DFT results

CsLaP4O12 (No. 4); revPBE; ΔH_f: -2.33 eV/atom
L21 Ru2MnGa; revPBE; a-axis lattice constant: 6.017 Å; vs observed: a = 5.992 Å (L21, 298 K)
kyawthuite (bismuth antimonate); revPBE; ΔH_f: -1.17 eV/atom
orthorhombic perovskite terbium orthoferrite; DFT (PBE) (remark: 4f levels left out); theoretical minimum direct energy gap: 0.58 eV
Ca5(BO3)3F (No. 8); PBE0; a-axis lattice constant: 8.134 Å; b lattice parameter: 16.081 Å; cell length c: 3.543 Å; crystallographic angle β: 100.79 deg; vs observed: a = 8.129, b = 16.051, c = 3.539 Å (diffraction structure determination, on the paper's own axes)
hexagonal Sc3In (No. 194); revPBE; spin moment per Sc atom: 0.37 μB; vs observed: ordered moment 0.066 μB (for Sc, magnetisation)
YGa (Cmcm); HSEsol; ΔH_f: -0.77 eV/atom; vs observed: formation enthalpy -140 kJ/mol (powder, high-temperature direct synthesis calorimetry)
delta-aluminium oxide hydroxide (No. 31); PBE+D3; effective isotropic shear modulus μ: 142 GPa; tensile modulus (isotropic): 332 GPa; aggregate Poisson's ratio: 0.169; elastic stiffness constant C11: 407 GPa; elastic stiffness constant C12: 69.9 GPa; elastic stiffness constant C13: 94.1 GPa; vs observed: shear modulus 145.2 GPa (single crystal, Brillouin scattering)
iron dibromide (No. 164); r2SCAN0; magnetic moment: 1.33 Bohr magnetons per atom; vs observed: saturation moment per atom 1.416 μB (in a saturating field, 4.2 K, magnetization above the metamagnetic transition at 3.15 T)
zincblende cadmium(II) telluride (No. 216); vdW-DF2; B_0: 29 GPa; vs observed: bulk modulus 42 GPa (zincblende)
gamma'-MoC (P63/mmc); LAK; elastic stiffness constant C33: 482 GPa; elastic stiffness constant C44: 127 GPa; elastic stiffness constant C66: 182 GPa
CsInTe2 (No. 15); revPBE+D3 (remark: it relaxed far from the starting structure); V/N: 42.2 Å³/atom; vs observed: volume 42.56 Å³/atom (293 K, diffraction)
Bi3(TeO6)(BO3) (No. 173), on the r2SCAN structure; G0W0@r2SCAN, plus r2SCAN's shift by spin-orbit coupling; theoretical band gap: 4.06 eV
cubic aluminium nitride (No. 216); rVV10; V/N: 10.8 Å³/atom; vs observed: AlN (P63mc): volume 10.43 Å³/atom (diffraction)
B1 strontium monoxide; BLYP (remark: of the electrons alone, at long wavelengths); refractive index: 1.91; linear birefringence: 0.000; vs observed: refractive index 1.87 (at 589.3 nm, 293 K)
thiospinel CuV2S4; optB88-vdW; ΔH_f: -0.88 eV/atom